Calculated properties

- (100)-oriented ZnSiO₃ surface [C2/m], film thickness 17.6 Å: PBEsol+D3(BJ) calculated E_g 1.48 eV
- CsCl, (001)-oriented film, ~14 Å thick, outermost Cs replaced by Ag: HSE06 calculated E_g 3.56 eV
- ordered K₀.₅Rb₀.₅H [P4/mmm]: TPSS calculated E_g 3.29 eV
- FeSi-type OsSi [P213]: PBE calculated E_g 0.51 eV [experiment: band gap = 0.34 eV (cubic)]
- L10 PtZn [P4/mmm]: LDA calculated E_g 0.00 eV
- GeSi₂N₄ [I4̄2d]: PBEsol calculated E_g 3.16 eV
- (112̄0)-oriented PbSnO₂ surface [R3m], film thickness 5.7 Å: PBEsol calculated E_g 1.02 eV
- niningerite (MgS), (001) facet, film thickness 15.7 Å: PW91 calculated E_g 2.81 eV
- (112̄0)-oriented TaAl surface [P6̄m2], film thickness 7.3 Å: WC calculated E_g 0.00 eV [experiment: bulk TaAl (phase not stated): band gap = 0 eV (metallic, no gap)]
- (110)-oriented rock-salt SrS surface [Fm3̄m], film thickness 10.7 Å: PBE0@PBE calculated E_g 3.64 eV [experiment: bulk SrS (Fm-3m): band gap = 4.1 eV]
- WMo2C3 [P-6m2]: PBEsol calculated E_g 0.00 eV
- (010)-oriented Al₅InN₆ surface [C2/m], film thickness 13.3 Å: r²SCAN calculated E_g 0.70 eV
- Tl2TiF6 [P-3m1]: PBEsol+U calculated E_g 4.00 eV
- Ba [Fm3̄m]: LDA calculated E_g 0.00 eV [experiment: Ba (Im-3m): band gap = 0 eV (a metal, no gap)]
- (110)-oriented Fe surface [Fm3̄m], film thickness 4.8 Å: WC (remark: doubtful) calculated E_g 0.00 eV [experiment: bulk Fe (phase not stated): band gap = 0 eV (a metal, no gap)]
- (001)-oriented δ′-Ti₂N surface, film thickness 8.9 Å: PBE calculated E_g 0.00 eV